DFT results

PET-MAD-S 1.6 (machine-learned potential) gives LiAlS<sub>2</sub> in P3m1 (remark: without LO-TO splitting) a top zone-centre optical mode of 582 1/cm.

PET-OMAD-S (machine-learned potential) gives PbHg2SSe2 in P-3m1 (remark: without LO-TO splitting) a top zone-centre optical mode of 180 1/cm.

SevenNet-0 (machine-learned potential) gives Cu<sub>2</sub>Co<sub>3</sub> in P-3m1 (remark: without LO-TO splitting) a top zone-centre optical mode of 275 1/cm.

GGA-PBEsol predicts that HfZrN2 in P4/mmm (+3% biaxial strain in the (001) plane) (remark: without LO-TO splitting) has a top zone-centre optical mode of 532 1/cm.

rev-vdW-DF2 gives calomel (HgCl) (remark: without LO-TO splitting) a top zone-centre optical mode of 255 1/cm. Experimentally, it has a highest zone-centre phonon of 275 cm⁻¹ (Raman scattering).

MACE-MPA-0+D3(BJ) (machine-learned potential) gives LuInSi<sub>2</sub>O<sub>7</sub> in C2 (remark: without LO-TO splitting) a top zone-centre optical mode of 1090 1/cm.

PET-OMAD-S+D3(BJ) (machine-learned potential) predicts that a sheet of Bi<sub>2</sub>Se<sub>3</sub> (remark: without LO-TO splitting) has a top zone-centre optical mode of 199 1/cm.

SevenNet-l3i5 (machine-learned potential) gives PbSc<sub>2</sub>ZrO<sub>6</sub> in I-42m (remark: without LO-TO splitting) a top zone-centre optical mode of 708 1/cm.

rSCAN gives NbMo in Pm-3m (remark: without LO-TO splitting) a top zone-centre optical mode of 251 1/cm.

PET-MAD-S 1.6 (machine-learned potential) gives Li2S3 in Cmc21 (remark: without LO-TO splitting) a top zone-centre optical mode of 481 1/cm.

PET-MAD-S 1.6+D3(BJ) (machine-learned potential) predicts that PTaF<sub>8</sub> in Cmmm (remark: without LO-TO splitting) has a top zone-centre optical mode of 688 1/cm.

SevenNet-l3i5 (machine-learned potential) gives SrBi<sub>2</sub>TiO<sub>6</sub> in R32 (remark: without LO-TO splitting) a top zone-centre optical mode of 697 1/cm.

GGA-PBEsol predicts that rutile-type ZrO2 in P42/mnm (remark: without LO-TO splitting) has a top zone-centre optical mode of 769 1/cm. Experimentally, ZrO2 (monoclinic, P21/c) has a highest zone-centre phonon of 753 cm⁻¹ (powder, Raman spectroscopy).

MS2 predicts that 2H-SiC in P63mc (+2.4% biaxial strain in the (10-10) plane) (remark: without LO-TO splitting) has a top zone-centre optical mode of 802 1/cm. When unstrained SiC (3-layer polytype, F-43m) is measured, the highest zone-centre phonon is 795 cm⁻¹ (Raman).

MACE-MPA-0 (machine-learned potential) gives GaAlN<sub>2</sub> in P3m1 (-0.5% uniaxial strain parallel to [1-100]) (remark: without LO-TO splitting) a top zone-centre optical mode of 700 1/cm.

GGA-PBEsol gives GeSiN2O in Cc (-1% uniaxial strain along [010]) (remark: without LO-TO splitting) a top zone-centre optical mode of 981 1/cm.